Compound, Symmetry, System, Theory, Computed band gap [eV], measured
Li2NiH4, I4/mmm, -, r²SCAN, 0.00, -
Na3SnS3, "R-3, #148", -, r2SCAN+rVV10, 2.15, -
TlTaF6, R-3, -, r²SCAN, 5.48, -
Ga9As7S2Cl2, Cmc21, -, HSE, 1.68, -
KSn2Se4, "Cm, #8", -, HSE, 2.04, -
Li4UO5, "I4/m, #87", -, HSE, 4.14, -
vacancy-ordered double perovskite cesium hexachloroplatinate, "Fm-3m, #225", -, HSE, 3.42, optical gap 2.16 eV (powder)
CaRhPdGe2, I-4m2, -, r²SCAN, 0.00, -
Be2ThSe4, "Cccm, #66", start: r²SCAN, GW (G0W0 from r2SCAN), 2.20, -
Ca2Al3Si, "R-3m, #166", -, r²SCAN, 0.00, -
ThNi3Zn2, "Cmmm, #65", -, r²SCAN, 0.00, -
Ca3PbS4, Cmmm, -, DD-r2SCANH with spin-orbit coupling, 3.44, -
K2VF7, "Cmme, #67", -, DD-RSH-CAM, 7.78, -
YAuO2, "R-3m, #166", -, HSE, 3.58, -
CaNbO3, "Pnma, #62", -, r²SCAN, 0.00, -
TlBiF4, P21/m, -, HSE, 4.64, -
BaZnSbF, "P4/nmm, #129", -, HSE, 0.18, -
lead iodide (PbI2), "P63/mmc, #194", -, HSE06+D3, 2.41, "PbI2 (hexagonal, P-3m1): band gap 2.32 eV (298 K)"
Zr2CuSb3, "P-4m2, #115", -, r²SCAN, 0.00, -
LiZn3AsSe2, "Imm2, #44", -, DD-RSH-CAM with spin-orbit coupling, 2.18, -
RbVMoO6, "Cc, #9", -, r²SCAN, 2.66, -
thorium(IV) nitride (Th3N4), "R-3m, #166", -, HSE, 2.39, band gap 1.7 eV
Ba2MnS3, Pnma, -, HSE, 2.78, -
NaSrYWO6, "F-43m, #216", -, HSE, 3.96, -